compound  space group  expt.  method  volume [Å³ per atom]
CsHgScI6  I-4  -  r2SCAN+rVV10  42.7
zinc-blende CdSe  F-43m  CdSe (P63mc): volume = 28.05 Å³/atom (diffraction)  r2SCAN+D4  28.5
YAlSiS  P3m1, no. 156  -  DFT-r2SCAN  22.7
CsCuCd2Se3  Ama2, no. 40  -  r2SCAN+rVV10  28.0
TaRuH3  Pm-3m  -  DFT-r2SCAN  8.1
Sb3O3(BO3)  R3, no. 146  -  r2SCAN+rVV10  16.4
Na5SiP3  C2/m, no. 12  -  DFT-r2SCAN  20.9
InSn2Br4Cl  I4/mcm, no. 140  -  DFT-r2SCAN  30.9
InS  I4/mmm  InS (Pnnm): volume = 23.29 Å³/atom (diffraction)  DFT-r2SCAN  22.3
KSrP  P4/nmm, no. 129  -  r2SCAN+rVV10  35.3
TlF  Pbcm, no. 57  volume = 21.68 Å³/atom (diffraction)  vdW-DF-cx  21.0
HfSiO4  I41/amd  volume = 10.73 Å³/atom (diffraction)  r2SCAN+rVV10  10.7
TiN  P63/mmc, no. 194  TiN (Fm-3m): volume = 9.49 Å³/atom (diffraction)  DFT-r2SCAN  9.6
Cs2MgSe2  Ibam  -  DFT-r2SCAN  37.6
cubic GeTe  Fm-3m, no. 225  volume = 27.27 Å³/atom (diffraction)  optB86b-vdW  26.6
Mo3O6(BO3)2  P31m  -  DFT-r2SCAN  14.6